First-principles data

Formula & Space group & Case & Functional & Remark & Result & experiment \\
\hline
Sr$_2$UNiO$_6$ & Fm$\bar{3}$m, no. 225 & - & PBEsol & - & bulk modulus 138 GPa & - \\
Be3ZnS3Te & Pm & - & MACE-MPA-0 (machine-learned potential) & - & V/N 18.0 A^3/atom & - \\
SrPbSn$_2$O$_6$ & I$\bar{4}$2m, no. 121 & - & MN15-L & - & electron effective mass m* 0.36 mₑ & - \\
BaMgO$_2$ & P4/nmm, no. 129 & - & r2SCAN0 & - & V/N 14.8 A^3/atom & - \\
LuI$_3$O$_9$ & P2$_1$/c, no. 14 & cell parameters taken from EuI$_3$O$_9$ & PBEsol & - & theoretical energy band gap 3.16 eV & - \\
kesterite CZGS & - & -2% [110] uniaxial strain & r²SCAN & - & strong-absorption edge at α = 10 × 10⁴ cm⁻¹ 1.842 eV; power reflection coefficient at 589 nm 29.83 %; refractive index at 589 nm 3.091; imaginary refractive index (589 nm) 0.940; refractive index at 193 nm 2.778; imaginary refractive index (193 nm) 1.452 & unstrained Cu2ZnGeS4 (I-4): refractive index 2.65 (at 886 nm, variable-angle spectroscopic ellipsometry) \\
LaIrGe2 & Cmcm & - & HSE06 & - & theoretical energy band gap 0.00 eV & - \\
MoW$_2$Se$_4$Te$_2$ & P3m1, no. 156 & - & r²SCAN & doubtful: it includes the strain energy of another functional's geometry & ΔE$_f$ -0.47 eV atom⁻¹ & - \\